Simulation summary

Task: estimate the LDA result for Se (P3121) (-2% biaxial strain in the (0001) plane).
Answer: volume 22.4 Å³/atom
Experimentally, unstrained Se (P3221) has a volume of 27.10 Å³/atom (diffraction).

Task: estimate the PBEsol result for rock-salt BaSe (Fm-3m).
Answer: volume 35.1 Å³/atom
Experimentally, it has a volume of 35.94 Å³/atom (diffraction).